Simulation summary

1. hexagonal NbW2CN2 (space group P-6m2): SCAN electronic density of states near the Fermi level (within about 0.2 eV) 0.280 states/eV per atom
2. tetragonal LaTeCl (space group P4/nmm), ε_[110] = -2.4%, uniaxial: SCAN hole effective mass mh* harmonically averaged over directions 0.536 m_0, energy difference ΔE with respect to the unstrained lattice 5.429 meV/atom, uniaxial tensile stress (negative in compression) -2.551 GPa
3. monoclinic Bi3Fe2CoO9 (space group C2/m): r2SCAN meta-GGA highest spin moment of any atom 3.980 μ_B
4. ilmenite-type MnSnO3: DFT (PBEsol) atomic volume 12 Å³ per atom [measured: volume = 12.02 Å³/atom (diffraction)]
5. Ru5Pt3Ag2 (space group Cmmm), +1.5% uniaxial strain along [100]: CHGNet 0.3.0 (machine-learned potential) atomic volume 15 Å³ per atom
6. rutile GeO2 (space group P42/mnm), shear strain of +2.25% between the [100] and [001] directions: PBE0@PBE computed bandgap energy 4.2 eV [measured: unstrained GeO2 (rutile, P42/mnm): band gap = 4.68 eV]
7. rhombohedral SbB5N6 (space group R32): PET-OMat-S (machine-learned potential) (remark: doubtful: it includes the strain energy of another functional's geometry) ΔHf -0.5 eV atom⁻¹
8. MnP-type IrSi (space group Pnma): MACE-MPA-0 (machine-learned potential) (remark: without LO-TO splitting) highest Γ-point phonon frequency 442 cm⁻¹